First-principles data

Crystal & Symmetry & System & Theory & Remark & Result & measured \\
\hline
AuAlAsI & R3m & +1.6% biaxial strain in the (0001) plane & DFT (PBE) & - & cell length a 4.248 angstrom; lattice parameter c 22.30 angstrom; ρ 6.086 g/cm^3; average nearest-neighbour interatomic distance 2.516 angstrom; minimum distance from Au to its nearest neighbors 2.418 angstrom; maximum first-shell bond length around gold 2.418 angstrom & - \\
Hf1 N2 W1 & P-6m2 & under 4 GPa pressure & DFT (r2SCAN) & - & relative volume change -1.261 % & - \\
L10 TiGa & - & (001) in-plane biaxial strain of +0.8% & SevenNet-0 (machine-learned potential) & without LO-TO splitting & maximum zone-center phonon frequency (no LO-TO splitting) 202 cm^-1 & - \\
Cd1 I6 Pb2 & P3m1 & - & DFT (LDA) & - & cell volume per atom 37.0 Å³/atom & - \\
Co11 Ti5 & P4mm & (100) in-plane biaxial strain of +0.8% & MEAM (force field) & - & E(ε) − E(0) 0.966 meV per atom; mean biaxial stress (tension positive) 1.599 GPa & - \\
Mg3ZnSe4 & Pm-3m & - & DFT (PBE) & - & cell length a 5.474 angstrom; ρ 4.597 g/cm^3; average nearest-neighbour interatomic distance 2.737 angstrom & - \\
YScSb4 & Amm2 & - & DFT (PBE) & - & cell length a 4.393 angstrom; unit cell dimension b 4.314 angstrom; lattice parameter c 16.52 angstrom; ρ 6.587 g/cm^3; average nearest-neighbour interatomic distance 3.117 angstrom; minimum distance from Sc to its nearest neighbors 3.131 angstrom & - \\
α-Sr3P2O8 & R-3m & +2% uniaxial strain along [11-20] & DFT (PBEsol) & - & conduction-band effective mass 0.44 m_e & - \\
ZnCO3 & R-3c & on the lattice of CdCO3 & PBE0@PBE & - & calculated E$_{gap}$ 4.79 eV & - \\
As1 Cd1 & P6$_3$mc & - & DFT (PBE) & - & electronic density of states near the Fermi level (within about 0.2 eV) 0.543 states/eV per atom; mean Fermi velocity ⟨v$_F$⟩ 6.174 10⁵ m/s; energy per atom referenced to the Pbca structure 252.7 meV per atom & - \\
GaAlPAs & P3m1 & - & DFT (PBEsol) & doubtful & one-third of the trace of the high-frequency dielectric tensor 10.45; n$_∞$ (orientational average) 3.233 & - \\
Mo1 S2 Se2 W1 & P3m1 & - & PBE+D3(BJ) & - & ΔH$_f$ -0.79 eV per atom & - \\
InGaSSe & - & sheet, +2% uniaxial strain along a shortest lattice vector, other dimensions held & HSE03 & - & calculated E$_{gap}$ 1.95 eV & - \\
Ge5 Si3 Sn2 & I-4m2 & - & hybrid DFT (HSE06) & - & calculated E$_{gap}$ 0.68 eV & - \\
AlNbO$_4$ (aluminium niobate) & P-4m2 & - & revPBE & doubtful & conduction-band effective mass 0.70 m_e & - \\
Fe1 Mn1 P2 & Pmn2$_1$ & - & DFT (PBEsol) & - & ΔH$_f$ -0.75 eV per atom & - \\
Mo1 Se4 W1 & - & free-standing 2D crystal, isotropic in-plane strain of +2% & DFT (PBE) & - & valence band maximum below the vacuum level 5.32 eV & - \\
Ge1 O8 Si2 W1 & P3 & - & MACE-MPA-0 (machine-learned potential) & without LO-TO splitting & maximum zone-center phonon frequency (no LO-TO splitting) 1056 cm^-1 & - \\
Al1 Ga1 N2 & R3m & (0001) in-plane biaxial strain of +3% & DFT (LDA) & - & calculated E$_{gap}$ 2.46 eV & - \\
Ag3 Cu2 Ni1 Sn2 & Pmm2 & (001) in-plane biaxial strain of -0.75% & MACE-MPA-0 (machine-learned potential) & - & E(ε) − E(0) 0.564 meV per atom; mean biaxial stress (tension positive) -0.715 GPa & - \\
orthorhombic ZnGeN2 & Pna21 & +1.5% shear strain between [001] and [010] & DFT (PBEsol) & - & conduction-band effective mass 0.18 m_e & - \\
Cu2 Ta1 Ti1 & Fm-3m & - & DFT (PBE) & - & ρ 9.935 g/cm^3; average nearest-neighbour interatomic distance 2.683 angstrom; cell length a 6.197 angstrom; average of the 8 shortest interatomic distances from the Cu site 2.683 angstrom & - \\
O6 Pb1 Sr1 Ti2 & P4/mmm & ordered P4/mmm structure with 67% unlike-atom pairs & WC & - & calculated E$_{gap}$ 1.60 eV & Pb0.5Sr0.5TiO3 (alloy): optical gap = 3.55 eV (film) \\
HfN & F-43m & +2.4% biaxial strain in the (001) plane & LAK & - & electronic density of states near the Fermi level (within about 0.2 eV) 0.307 states/eV per atom; mean Fermi velocity ⟨v$_F$⟩ 7.770 10⁵ m/s; E(ε) − E(0) 17.07 meV per atom; mean biaxial stress (tension positive) 7.652 GPa & - \\
kyanite (Al$_2$SiO$_5$) & - & - & DFT (PBEsol) & - & conduction-band effective mass 0.40 m_e & - \\
Hg5S2SeTe2 & I4mm & - & DFT (PBE) & - & ΔH$_f$ 0.04 eV per atom & - \\
Ge1 S1 Se1 & - & free-standing 2D crystal & hybrid DFT (HSE06) & doubtful & valence band maximum below the vacuum level 6.52 eV & - \\
hexagonal diamond silicon & - & (0001) in-plane biaxial strain of -1.5% & DFT (PBE) & - & calculated E$_{gap}$ 0.41 eV & unstrained Si (4-layer polytype, P63/mmc): band gap = 1.2 eV (optical transmission) \\
CaC2-type barium acetylide & - & - & HSE06@PBE & - & calculated E$_{gap}$ 2.78 eV & - \\
Pb5 S1 Te4 & I4/mmm & +2.25% shear, axes [001] and [100] & DFT (PBE) & - & m$_h$* (harmonic average over directions) 0.132 m_e; E(ε) − E(0) 0.719 meV per atom; shear stress τ 0.305 GPa & - \\
chalcopyrite magnesium silicon nitride & I-42d & - & GLLB-SC & - & calculated E$_{gap}$ 6.50 eV & MgSiN2 (wurtzite-type superstructure, orthorhombic, Pna21): band gap = 5.6 eV (powder, X-ray absorption and emission spectroscopy) \\
Ge2CO2 & I-4m2 & - & HSE06@PBE & - & calculated E$_{gap}$ 2.75 eV & - \\